First-principles data

At the DFT (r2SCAN) level, the scandium indium aluminum nitride Sc2In2AlN5 (R3m, rhombohedral) (8 GPa) shows a volume of 10.9 Å³ per atom.
According to DFT (PBEsol), TaAgNiCu (I-4m2) has a volume of 13.9 Å³ per atom.
At the DFT (PBEsol) level, intermetallic RhAg4 (I4/m, tetragonal) (ε_[001] = +1.2%, uniaxial) shows a volume of 16.0 Å³ per atom.
According to PET-OMat-S+D3(BJ) (machine-learned potential), ordered Mg0.75Zn0.25O (Pm-3m, cubic) (15 GPa) has a volume of 8.8 Å³ per atom.
At the DFT (LDA) level, intermetallic Ru3Ni (P-6m2, hexagonal) shows a volume of 12.5 Å³ per atom.
According to DFT (PBEsol), intermetallic SrMgGa2Al (I-4m2, tetragonal) has a volume of 21.7 Å³ per atom.
According to PET-OMat-S (machine-learned potential), zinc-blende InSb (F-43m, cubic) has a volume of 36.5 Å³ per atom. Measurements on it find a volume of 33.98 Å³/atom (diffraction).
According to DFT (r2SCAN), Ba2La2O2SeS2 (C2/m, monoclinic) has a volume of 26.9 Å³ per atom.